DFT results

DFT-PBEsol gives trigonal intermetallic Zr₁₀Sn₇ (P-31m) an electronic density of states near the Fermi level (within about 0.4 eV) of 0.658 states/eV per atom.
DFT-PBE predicts that LiH (Fm-3m) (-1.5% uniaxial strain along [110]) has a V/N of 7.9 Å^3/atom. In experiments on unstrained LiH (Fm-3m), the volume is 8.45 Å³/atom (diffraction).
GLLB-SC predicts that Ag2PbO2 (C2/c) (-1.5% biaxial strain in the (001) plane) (remark: doubtful) has a directional harmonic mean hole mass ⟨1/mh*⟩⁻¹ of 1.207 m_e.
HSE06@PBE predicts that rhombohedral yttrium orthoaluminate (R-3c) (+1% biaxial strain in the (0001) plane) has a computed smallest direct gap of 6.973 eV.
DFT-r2SCAN gives monoclinic AuFeO₃ (gold iron oxide) (Cm) a net magnetic moment μ of 0.02 Bohr magnetons per atom.
DFT-PBEsol gives cubic indium (I-43d) a V/N of 25.7 Å^3/atom. Measurements on In (I4/mmm) find a volume of 25.49 Å³/atom (diffraction).
DFT-PBEsol predicts that trigonal lutetium scandate (P3m1) has a V/N of 11.8 Å^3/atom.
DFT-PBEsol gives rhombohedral RuCoSi₄ (ruthenium cobalt silicide) (R-3m) (at 6 GPa) an electronic density of states near the Fermi level (within about 0.2 eV) of 0.344 states/eV per atom.
PBE+U predicts that orthorhombic NaTlMnO₄ (sodium thallium manganese oxide) (Cmcm) has a net magnetic moment μ of 0.00 Bohr magnetons per atom.
WC gives chalcopyrite ZGP (+1.5% uniaxial strain along [001], other dimensions held) a directional harmonic mean hole mass ⟨1/mh*⟩⁻¹ of 0.179 m_e, an E_strained − E_unstrained of 1.744 meV/atom and a uniaxial stress (+ tensile, − compressive) of 1.924 GPa. When unstrained ZnGeP2 (chalcopyrite, I-42d) is measured, the hole mass is 0.5 m_e.
DFT-r2SCAN predicts that hexagonal ordered Ge₀.₅Si₀.₅O₂ (P-6m2) (at 2 GPa) (remark: doubtful) has a directional harmonic mean hole mass ⟨1/mh*⟩⁻¹ of 1.845 m_e.
rev-vdW-DF2 predicts that monoclinic manganese phosphorus trisulfide (C2/m) (+1% biaxial strain in the (001) plane, other dimensions held) has a maximum local spin moment of 4.176 μB, an E_strained − E_unstrained of 1.451 meV/atom and an avg. in-plane stress (+ = tension) of 1.299 GPa. As measured, unstrained MnPS3 (monoclinic layered, antiferromagnetic, C2/m) has an ordered moment of 4.43 μB (for Mn, neutron powder diffraction).
MACE-MPA-0 (machine-learned potential) gives rhombohedral intermetallic CoAl₃ (R-3m) an incompressibility of 97 GPa.
GW (G0W0 from PBE) gives trigonal Ga₂ScN₃ (gallium scandium nitride) (P3m1) a computed bandgap energy of 3.02 eV.
DFT (LDA) gives rhombohedral Cl₄Cs₆O (R-3c) (remark: doubtful) a directional harmonic mean hole mass ⟨1/mh*⟩⁻¹ of 5.123 m_e.
PET-OMat-S (machine-learned potential) gives Ba2TiSnO6 (P4/mmm) (-2% biaxial strain in the (110) plane) a V/N of 13.5 Å^3/atom.